First-principles data

Q: What does LAK give for Ga<sub>2</sub>AlAs<sub>2</sub>Sb (010) (space group No. 44) (4.1 Å slab)?
A: The VBM depth below vacuum is 5.1 eV.

Q: What does revTPSS give for intermetallic MgScAg<sub>2</sub> (space group No. 123) (remark: doubtful: the average over energy may be far from the value at the Fermi level itself, and can even change the other way)?
A: The density of states within about 0.4 eV of the Fermi energy is 0.749 states/eV per atom.

Q: What does DFT (PBE) give for zinc-blende Si<sub>0.5</sub>Ge<sub>0.5</sub> (110) (hydrogen-terminated film, 9.8 Å thick)?
A: The VBM depth below vacuum is 4.3 eV.

Q: What does DFT (PBEsol) give for zinc-blende indium bismuthide (110) (4.7 Å slab)?
A: The average nearest-neighbor distance is 2.872 Å, the z<sub>max</sub> − z<sub>min</sub> of the slab's atomic positions is 3.072 Å and the smallest interatomic separation is 2.872 Å.

Q: What does DFT (PBEsol) give for Pb substituting for Au in Sc2Au2SnGe (space group P-4m2) (25% Pb)?
A: The calculated electronic gap between occupied and empty levels is 0.000 eV.

Task: estimate the DFT-LDA result for the (100) surface of monoclinic GaAlO3 (space group C2/m) (17.7 Å film).
Answer: calculated E<sub>gap</sub> 3.1 eV
Experimentally, GaAlO3 (alloy, R-3c) has a band gap of 6.45 eV (film, XPS energy-loss onset).

Q: What does DFT (PBE) give for the (10-10) surface plane of yttrium aluminum nitride YAl<sub>2</sub>N<sub>3</sub> (space group No. 164) (5.4 Å slab)?
A: The surface energy per unit area is 2.6 J/m².

Q: What does DFT (PBEsol) give for a (100)-oriented slab of ordered W<sub>0.5</sub>Mo<sub>0.5</sub>Si<sub>2</sub> (~8 Å slab cut parallel to {001} of the tetragonal parent structure, with Ge occupying the outermost Si sites)?
A: The calculated E<sub>gap</sub> is 0.0 eV.

Q: What does DFT-LDA give for a substitutional Sb impurity at the Sn site in ordered Sn<sub>0.375</sub>Si<sub>0.125</sub>Ge<sub>0.5</sub> (space group No. 215) (1-in-12 replacement) (remark: doubtful)?
A: The density of states within about 0.4 eV of the Fermi energy is 0.145 states/eV per atom.

Task: estimate the RPBE result for Sb substituting for Ir in IrO2 (space group P42/mnm) (25% Sb) (remark: doubtful: the average over energy may be far from the value at the Fermi level itself, and can even change the other way).
Answer: density of states within about 0.4 eV of the Fermi energy 0.379 states/eV per atom

Task: estimate the DFT (PBEsol) result for the cesium strontium lead chloride Cs<sub>3</sub>Sr<sub>2</sub>PbCl<sub>9</sub> (space group No. 164).
Answer: conduction-band effective mass 0.69 m_e

Q: What does DFT (r2SCAN) give for Ga<sub>6</sub>AsP<sub>2</sub>Sb<sub>3</sub> (space group No. 157) (remark: doubtful: it includes the strain energy of another functional's geometry)?
A: The enthalpy of formation is -0.3 eV/atom.